At the HSE06 level, ilmenite-type LiNbO3 shows a lattice parameter along the a axis of 5.198 Å, a c lattice constant of 14.29 Å, a ρ_calc of 4.404 g/cm³, an average nearest-neighbor distance ⟨dNN⟩ of 1.931 Å, a shortest Nb–neighbor distance in the first coordination shell of 1.875 Å and a longest Nb bond length in the first coordination shell of 2.119 Å. As measured, it has a = 5.212, c = 14.356 Å (diffraction). As measured, LiNbO3 (trigonal, R3c) has a density of 4.64 g/cm³ (X-ray density).
At the HSE06 level, Ba3In2As3P (C2) (at 3 GPa) shows a lattice parameter along the a axis of 14.08 Å, a unit cell dimension b of 10.91 Å, a c lattice constant of 7.007 Å, a ρ_calc of 5.540 g/cm³, an average nearest-neighbor distance ⟨dNN⟩ of 2.778 Å and a shortest In–neighbor distance in the first coordination shell of 2.548 Å.
At the r2SCAN level, α-Mg2C3 (-2.4% (001) biaxial strain) shows a lattice parameter along the a axis of 5.137 Å, a unit cell dimension b of 6.249 Å, a c lattice constant of 3.800 Å, a ρ_calc of 2.304 g/cm³, an average nearest-neighbor distance ⟨dNN⟩ of 1.656 Å and a shortest C–neighbor distance in the first coordination shell of 1.319 Å. When Mg2C3 (Pnnm) is measured, a = 5.279 Å (powder X-ray diffraction, on the paper's own axes). When unstrained Mg2C3 (Pnnm) is measured, the density is 2.21 g/cm³ (X-ray density).
At the r2SCAN level, ordered Cd0.75Hg0.25SbAs (R3m, no. 160) (+3% (0001) biaxial strain) shows a lattice parameter along the a axis of 8.055 Å, a c lattice constant of 17.11 Å, a ρ_calc of 6.866 g/cm³, an average nearest-neighbor distance ⟨dNN⟩ of 2.855 Å, a shortest Cd–neighbor distance in the first coordination shell of 2.960 Å and a longest Cd bond length in the first coordination shell of 3.270 Å.